Computed values

PBEsol predicts that a neutral P monovacancy (V(P)) (site 2 of 5) in Ga6P5As (P3m1) (supercell of 36 atoms) has a mean outward shift of the defect site's first shell of neighbours of -0.276 Å and a largest shift of a host atom of 0.639 Å.
PBEsol predicts that Hf2ZrMoPb2(001) surface (Immm) (thickness t = 7.6 Å) has a density of states within about 0.2 eV of the Fermi level of 0.592 states/eV per atom.
HSE03 gives Bi2S3 (R-3m) a calculated smallest direct gap of 0.939 eV. As measured, Bi2S3 (Pnma) has a smallest direct gap of 1.7 eV (electrodeposited film).
MACE-MPA-0 (machine-learned potential) gives InAlO3 (R3c) an elastic constant C44 of 84.40 GPa, a Poisson's ratio (Hill average) of 0.269, a longitudinal speed of sound in a polycrystal of 6.954 km/s, a transverse speed of sound in a polycrystal of 3.909 km/s and an elastic Debye temperature of 590.3 K.
LDA gives Ag2CuSn (Pmn21) a volume of 16.4 Å³ per atom.
PBE gives hcp Pd (P63/mmc) a density of states within about 0.2 eV of the Fermi level of 2.415 states/eV per atom and a mean Fermi velocity of 2.179 10⁵ m/s.
PBE+D3(BJ) predicts that Ga2TeSe(11-20) surface (R-3m) (thickness t = 7.9 Å) has a work function of 4.54 eV.
PBE0@PBE gives the (001) face of chlorargyrite (AgCl) (thickness t = 14.0 Å) a calculated smallest direct gap of 4.620 eV. In the lab, bulk AgCl (Fm-3m) shows a smallest direct gap of 5.1 eV (roughly, at an unstated temperature, from the absorption edge).